{"formula": "Y3PdZn2", "sg": "P-3m1", "xc": "PBEsol", "incompressibility [GPa]": 78}
{"formula": "Ca3 S1 Se2", "sg": "P3̄m1", "xc": "PBEsol", "c13 [GPa]": 35.58, "c33 [GPa]": 94.12, "c44 [GPa]": 44.66, "Poisson's ratio (Voigt–Reuss–Hill average)": 0.226, "vL (polycrystal) [km/s]": 5.432, "speed of sound (shear waves, polycrystal) [km/s]": 3.233}
{"formula": "Al1 Hg3 La1", "sg": "I4mm", "xc": "HSE06", "mean atomic volume [A^3/atom]": 24.2}
{"formula": "Ga1 Hf1 Ir2", "sg": "I4/mmm", "xc": "PBEsol", "c13 [GPa]": 188.5, "c33 [GPa]": 356.4, "c44 [GPa]": 105.4, "Poisson's ratio (Voigt–Reuss–Hill average)": 0.326, "vL (polycrystal) [km/s]": 4.618, "speed of sound (shear waves, polycrystal) [km/s]": 2.347}
{"formula": "Co2 Ga3 Ni1", "sg": "P4/mmm", "xc": "HSE06", "enthalpy of formation [eV per atom]": -0.18}
{"formula": "Au1 In1 Te2", "sg": "I4̄2m", "xc": "PET-MAD-S 1.6+D3(BJ) (machine-learned potential)", "Voigt–Reuss–Hill shear modulus [GPa]": 10.28, "Young's modulus E in the Hill approximation [GPa]": 26.78, "c11 [GPa]": 36.58, "c12 [GPa]": 28.80, "c13 [GPa]": 11.63, "c33 [GPa]": 31.53}
{"formula": "C1 Ge4 Si2 Sn1", "sg": "Pm", "xc": "r2SCAN", "mean atomic volume [A^3/atom]": 20.2}
{"formula": "Co2 Ga1 Hf1", "sg": "P4/mmm", "xc": "r2SCAN", "lattice parameter a [Å]": 4.030, "c-axis lattice parameter [Å]": 3.297, "density ρ [g/cm^3]": 11.35, "mean NN distance [Å]": 2.603, "distance from gallium to the closest atom in its first coordination shell [Å]": 2.603, "maximum distance from Ga to its first-shell neighbors [Å]": 2.850}
{"formula": "Ag2AlGaS4", "sg": "I-4", "xc": "HSE06", "calculated Eg^dir [eV]": 2.732}
{"formula": "P", "sg": "R3̄m", "xc": "HSE06+D3", "lattice parameter a [Å]": 8.424, "c-axis lattice parameter [Å]": 11.18, "density ρ [g/cm^3]": 1.796, "mean NN distance [Å]": 2.177, "distance from phosphorus to the closest atom in its first coordination shell [Å]": 2.177, "maximum distance from P to its first-shell neighbors [Å]": 2.178, "expt.": "P (P4 molecular solid): density = 1.82 g/cm³ (298 K)"}
{"formula": "Al1 Ga2 P3", "sg": "Cmc2₁", "xc": "PBEsol", "one-third of the trace of the high-frequency dielectric tensor": 9.720, "zero-frequency electronic refractive index (directional average)": 3.118}
{"formula": "AgCl", "sg": "P63mc", "xc": "HSE06", "remark": "without LO-TO splitting", "top zone-centre optical mode [cm^-1]": 193, "expt.": "AgCl (Fm-3m): highest zone-centre phonon = 119 cm⁻¹ (25 K, far-infrared reflection)"}
{"formula": "Cd2 Hg1 S4 Zn1", "sg": "P4̄m2", "xc": "PBEsol", "remark": "doubtful", "static εr": 13.3}
{"formula": "CaV2O6", "sg": "C2/m", "xc": "PBEsol", "one-third of the trace of the high-frequency dielectric tensor": 3.939, "zero-frequency electronic refractive index (directional average)": 1.985}
{"formula": "As2 Ga1 N3", "sg": "P3m1", "xc": "r2SCAN-L", "mean atomic volume [A^3/atom]": 16.2}
{"formula": "Cu1 Sn5", "sg": "Cmmm", "case": "on the lattice of AgSn5", "xc": "BEEF-vdW", "remark": "doubtful: it relaxed to a cell whose proportions differ from the given one's by over 8%", "N(E) within ~0.2 eV of EF [states/eV per atom]": 0.515}
{"formula": "Pt1 S2 Se2 Sn1", "sg": "C2/m", "case": "-0.8% uniaxial strain along [001]", "xc": "rVV10", "strain energy Es [meV/atom]": 0.538, "axial stress under uniaxial loading (tensile positive) [GPa]": -0.884}
{"formula": "Cu3AsSe4", "sg": "P-43m", "case": "at 0.5 GPa", "xc": "PBEsol", "N(E) within ~0.2 eV of EF [states/eV per atom]": 0.403}
{"formula": "Bi4 Sb2 Se3", "sg": "P3̄m1", "xc": "PBEsol+D3(BJ)", "enthalpy of formation [eV per atom]": -0.17}
{"formula": "Ag2 Ga1 In1", "sg": "P4/mmm", "case": "on the lattice of Mg2InGa", "xc": "PBEsol", "remark": "doubtful", "average Fermi velocity [10⁵ m/s]": 10.07}
{"formula": "LiHSe", "sg": "P-1", "case": "on the lattice of InHSe", "xc": "r2SCAN+D3(BJ)", "mean NN distance [Å]": 1.798, "Li-site bond length averaged over the 4 nearest neighbours [Å]": 2.408}
{"formula": "S3 Sn1 Sr1", "sg": "C2/m", "xc": "vdW-DF-cx", "remark": "doubtful: the gap is so narrow that the bands may be inverted", "electron band mass [m₀]": 0.78}
{"formula": "Hf1 O3 Pb1", "sg": "C2/m", "xc": "LDA", "calculated Eg^dir [eV]": 2.811, "expt.": "Hf1 O3 Pb1 (perovskite, Pbam): band gap = 3.4 eV (optical measurement)"}
{"formula": "Ba2 La2 S1 Te3", "sg": "Cm", "xc": "PBEsol", "vL (polycrystal) [km/s]": 3.742, "speed of sound (shear waves, polycrystal) [km/s]": 2.080, "ΘD (elastic) [K]": 212.9}
{"formula": "Ge1 Mg1 Te2", "sg": "R3̄m", "xc": "r2SCAN-L", "mean atomic volume [A^3/atom]": 26.8}
{"formula": "Nb5Al", "sg": "Cmmm", "xc": "r2SCAN", "N(E) within ~0.2 eV of EF [states/eV per atom]": 0.855, "directionally averaged bare plasma frequency [eV]": 4.693, "ρ0λ averaged over transport directions [10⁻¹⁶ Ω m²]": 9.799}
{"formula": "As1 Ga4 P3", "sg": "R3̄m", "xc": "r2SCAN", "remark": "without LO-TO splitting", "top zone-centre optical mode [cm^-1]": 258}
{"formula": "Ca1 Cu1 O2", "sg": "P4/mmm", "case": "+2% biaxial strain in the (100) plane", "xc": "SOGGA", "calculated band gap Eg [eV]": 0.00, "expt.": "unstrained Ca1 Cu1 O2 (P4/mmm): band gap = 1.5 eV"}
{"formula": "Cd1 Sb2 Sr2", "sg": "Cmc2₁", "xc": "r2SCAN", "mean atomic volume [A^3/atom]": 34.1}
{"formula": "Pd1 Ru3 Y4", "sg": "P4/mmm", "xc": "PET-OMat-S (machine-learned potential)", "enthalpy of formation [eV per atom]": -0.45}
{"formula": "Ag1 K2 Na1 O2", "sg": "P4̄m2", "xc": "MACE-MPA-0 (machine-learned potential)", "mixing enthalpy with respect to P4/nmm KNaO and P4/nmm KAgO [meV/atom]": 1.140}
{"formula": "Ge1 Na2 Pb1 Se4", "sg": "Cm", "xc": "B1WC", "calculated band gap Eg [eV]": 2.28}